With DFT (PBEsol), we obtain for ScAl₃O₆ (scandium aluminum oxide) [P1, no. 1] a cell volume per atom of 13.7 Å^3/atom.
Calculations on Nb4CoP [P4/mcc] with r2SCAN+rVV10 yield a charge-current spin polarization Pj (majority spin positive) of 0.0 %, a Fermi velocity (RMS average) of 2.10 10⁵ m/s, an ωp,min over all directions of 2.28 eV, a ρλ product of 20.2 10⁻¹⁶ Ω m², a resistivity × electron MFP, best axis of 17.8 10⁻¹⁶ Ω m² and a ρλ along the worst axis of 21.7 10⁻¹⁶ Ω m².
With DFT (r2SCAN), we obtain for SrHgBiH (strontium mercury bismuth hydride) [P3m1, no. 156] a net magnetization of 0.00 μB/atom.
With r2SCAN+rVV10, we obtain for NaFeSe2 [C2/c] a maximum on-site magnetic moment of 3.35 Bohr magnetons and a magnetisation μ0M of 0.00 T.
With DFT (r2SCAN), we obtain for Sm₂ScV₃O₁₂ (samarium scandium vanadium oxide) [I4₁/amd, no. 141] a ΔHf of -3.21 eV atom⁻¹.
With r2SCAN, from the optical spectrum, we obtain for the Ta-Mo-Pt compound TaMoPt₄ [Pmmm, no. 47] a Drude plasma frequency of 5.84 eV.
With DFT (r2SCAN), we obtain for CaMgCd [Pnma] a calculated density of 3.61 g cm⁻³, a decomposition energy ΔEd (compound minus competing phases) of 11 meV per atom, an atomization energy per atom of 1.89 eV atom⁻¹ and a N(EF) of 0.58 per eV per atom.
Calculations on Sb₂O₃ [Pnma, no. 62] with DFT (r2SCAN) yield a cell volume per atom of 18.5 Å^3/atom. Measurements on Sb2O3 (Fd-3m) find a volume of 17.17 Å³/atom (diffraction).
With the Bethe-Salpeter equation (on r2SCAN's bands), we obtain for Th₂N₂ClF [R3m, no. 160] a BSE binding energy of the lowest singlet exciton of 0.510 eV and a ΔEST of 49.3 meV.
With r2SCAN+rVV10, we obtain for K₆MnSe₄ (potassium manganese selenide) [P6₃mc, no. 186] a cell volume per atom of 32.1 Å^3/atom. In the lab, it shows a volume of 32.69 Å³/atom (diffraction).
With r2SCAN+rVV10 with independent particles and HSE06's gap, we obtain for TcF₇ (technetium fluoride) [Aea2, no. 41] an IPA optical dielectric constant of 3.53, a νd of 15.6, a spread in the absorption edge across light polarizations of 0.01 eV, a photovoltaic efficiency limit for an absorber thickness of 500 nm of 1.9 % and a linear absorption coefficient at a wavelength of 589 nm of 0.00 per μm.
Calculations on Zn₂Si₂O₉B₂ [P4̄, no. 81] with DFT (r2SCAN) yield an electronic dielectric constant of 2.41.